| Compound | Symmetry | observed | Theory | Volume per atom [Å³ per atom] |
|---|---|---|---|---|
| Tl3AsSe3 | R3m | volume 28.50 Å³/atom (diffraction) | optB86b-vdW | 29.0 |
| InI | Cmcm | volume 37.20 Å³/atom (diffraction) | rVV10 | 38.4 |